Computed values

Zn2Al3 (space group Immm), (010) surface, 7.1 Å film; PET-MAD-S 1.6 (machine-learned potential); surface energy 1.03 J/m2
LiBeBO3 (space group P-1), (010) surface, 7.9 Å film; DFT-PBEsol; mean nearest-neighbour distance 1.491 Å; distance between the top and bottom atomic planes of the slab 7.063 Å; shortest nearest-neighbor distance 1.310 Å
GaAl2Sb3 (space group P3m1), (11-20) surface, 6.5 Å film; SCAN; theoretical electronic band gap 0.18 eV
InBi(001) (space group P4/nmm, tetragonal), 4.9 Å thick film; PET-OMAD-S (machine-learned potential); surface energy 0.25 J/m2
In2Ga14As15Se (space group P1, triclinic); DFT-PBEsol; lattice parameter along the a axis 7.762 Å; lattice parameter b 8.135 Å; c lattice constant 12.55 Å
HfZrCSi (space group Pmc2_1, orthorhombic); DFT-PBE; density of states within about 0.4 eV of the Fermi energy 0.283 states/eV per atom
BiPbP12 (space group P-1, triclinic); PBE+D3(BJ) (remark: doubtful: it includes the strain energy of another functional's geometry); E_form 0.13 eV atom⁻¹
ScAlO3(001) (space group C2/m, monoclinic), 17.3 Å thick film; DFT-PBE; ionisation energy 6.40 eV
ordered PbS0.5Se0.5 (space group C2/m, monoclinic); HSE06@PBE; theoretical electronic band gap 0.47 eV [experiment: PbS0.5Se0.5 (alloy, Fm-3m): band gap 0.33 eV (300 K)]
ordered InSe0.5S0.5 (space group P6_3mc, hexagonal), freestanding sheet, thickness of 3 layers; PBE+D3(BJ); mean nearest-neighbour distance 2.595 Å; vertical distance between the top and bottom atoms 21.73 Å; mean interlayer spacing ⟨d⟩ 8.229 Å
MnSb2F12 (space group P-1), sheet, 2 layers; r2SCAN+rVV10; energy of cleavage 0.29 J/m2
Nb (space group Im-3m); DFT-PBEsol; density of states within about 0.4 eV of the Fermi energy 1.384 states/eV per atom